Compound & Space group & Case & Functional & Remark & Result & measured \\
\hline
Ga3PAs2 & Cm, monoclinic & - & MACE-MPA-0 (machine-learned potential) & - & atomic volume 22.7 Å3/atom & - \\
NiWO4 & P2/c & +0.75% biaxial strain in the (001) plane & DFT (PBE) & - & electron effective mass 0.98 m_0 & - \\
KTlI2 & P-3m1, trigonal & - & DFT (PBEsol) & - & atomic volume 41.9 Å3/atom & - \\
KMgSb & P4/nmm & -1.5% biaxial strain in the (110) plane & r2SCAN+D4 & doubtful & orientationally averaged effective hole mass (harmonic average) 0.568 m_0 & - \\
β-K2CO3 & - & [010] axis strained uniaxially by +0.5% & DFT (PBE) & - & strain energy per atom 0.056 meV atom⁻¹; σ_uniaxial (tensile > 0) 0.247 GPa & - \\
Mg5Zn3S4Se4 & Cm & on the lattice of Cd5Zn3S4Se4 & DFT (PBEsol) & - & computed band gap Eg 1.64 eV & - \\
Y2Re4SiGeC2 & Amm2, orthorhombic & at a pressure of 12 GPa & r2SCAN meta-GGA & - & longest C bond length in the first coordination shell 1.921 Å; change in cell volume -4.866 % & - \\
ordered Sc0.5Al0.5N & R-3m, rhombohedral & - & DFT (PBE) & - & formation energy from the elements -1.49 eV/atom & - \\
ZnSn3O4 & P4mm, tetragonal & - & LAK & - & orientationally averaged effective hole mass (harmonic average) 0.784 m_0 & - \\
Cd8Se2Te3S3 & Pm, monoclinic & - & MACE-MPA-0 (machine-learned potential) & - & atomic volume 30.9 Å3/atom & - \\
MnO2 & Fd-3m, cubic & biaxially strained by -2.25% in the (001) plane & CHGNet 0.3.0+D3(BJ) (machine-learned potential) & - & atomic volume 11.2 Å3/atom & unstrained MnO2 (P42/mnm): volume 9.26 Å³/atom (diffraction) \\
TbCo4Ga & P6/mmm, hexagonal & - & DFT (PBE) & - & formation energy from the elements -0.26 eV/atom & - \\
ordered VSe1.5Te0.5 & - & isolated sheet, under an in-plane biaxial strain of +2.4% & DFT (PBEsol) & doubtful & work function φ 5.16 eV & - \\
Cu8O3S & P-42m, tetragonal & - & DFT (PBEsol) & - & electron effective mass 0.35 m_0 & - \\
InGa3Al2N6 & Cm, monoclinic & [010] axis strained uniaxially by -1% & DFT (PBE) & doubtful & orientationally averaged effective hole mass (harmonic average) 0.561 m_0 & - \\
LiCuS2 & Pnnm, orthorhombic & biaxially strained by -4.5% in the (010) plane & vdW-DF2 & - & strain energy per atom 18.90 meV atom⁻¹; average of the two in-plane principal stresses (tension taken as positive) -3.812 GPa & - \\
GaN & - & - & DFT-LDA & - & Hill-averaged shear modulus GH 110.8 GPa; VRH Young's modulus 280.1 GPa; elastic modulus C11 356.9 GPa; elastic modulus C12 135.2 GPa; elastic modulus C13 97.85 GPa & shear modulus 118 GPa, Young's modulus 295 GPa (nanoindentation), C11 390 GPa (wurtzite), C12 143 GPa (wurtzite), C13 106 GPa (single crystal, 300 K) \\
SnO2 & P3221, trigonal & - & DFT-LDA & - & computed band gap Eg 1.70 eV & SnO2 (phase not stated): band gap 3.6 eV (macroscopic bulk) \\
wurtzite SiC & - & biaxially strained by +0.5% in the (0001) plane & GW (G0W0 from LDA) & - & computed direct gap Eg,dir 4.890 eV & unstrained SiC (cubic, F-43m): smallest direct gap 6.0 eV (300 K) \\
1T-HfSe2 & - & - & optB88-vdW & - & bulk modulus B 38 GPa & - \\
K5CuSb2 & R-3m, rhombohedral & +2.4% (0001) biaxial strain, out-of-plane dimension fixed & DFT (PBEsol) & - & mean distance to the closest neighbouring atom 3.185 Å; shortest Cu–X distance (X in the first shell) 2.471 Å; longest Cu bond length in the first coordination shell 2.471 Å & - \\
ordered Ge0.625Si0.375 & R3m, rhombohedral & +3% (0001) biaxial strain, out-of-plane dimension fixed & PET-OMat-S (machine-learned potential) & - & strain energy per atom 20.46 meV atom⁻¹; average of the two in-plane principal stresses (tension taken as positive) 4.511 GPa & - \\
SnSiO4 & P63 & -3% biaxial strain in the (0001) plane, other dimensions held & MACE-MPA-0 (machine-learned potential) & - & strain energy per atom 6.325 meV atom⁻¹; average of the two in-plane principal stresses (tension taken as positive) -1.806 GPa & - \\
ordered W0.5Mo0.5Te2 & Pmmn, orthorhombic & [001] axis strained uniaxially by -0.75% & rVV10 & - & computed direct gap Eg,dir 0.835 eV & - \\
ferroelectric LiTaO3 & R3c, rhombohedral & biaxially strained by +1.2% in the (0001) plane & DFT (PBE) & doubtful & electron effective mass 1.00 m_0 & - \\
K3TeF & Pm-3m, cubic & - & TASK & - & computed band gap Eg 5.18 eV & - \\
Pt3IrAl4 & R3, rhombohedral & - & DFT (PBEsol) & - & formation energy from the elements -0.97 eV/atom & - \\
Ti2CN & P4/mmm, tetragonal & biaxially strained by +0.5% in the (100) plane & LAK & - & D(E) averaged from about 0.2 eV below to about 0.2 eV above EF 0.301 states/eV per atom; ⟨vF⟩ 6.367 10⁵ m/s & - \\
ordered Hf0.25Ti0.75Si & Pm, monoclinic & biaxially strained by -0.75% in the (001) plane & DFT (PBE) & - & atomic volume 15.4 Å3/atom & - \\
Ti2Nb2CN3 & Pmmm, orthorhombic & [010] axis strained uniaxially by +1% & DFT (PBEsol) & - & atomic volume 10.2 Å3/atom & - \\
Hf2CrN3 & P-3m1, trigonal & - & PBE+rVV10L & - & atomic volume 10.6 Å3/atom & - \\
NiFe & R-3m & +1.5% biaxial strain in the (0001) plane & DFT (PBEsol) & - & atomic volume 11.1 Å3/atom & unstrained NiFe (P4/mmm): volume 11.49 Å³/atom (diffraction) \\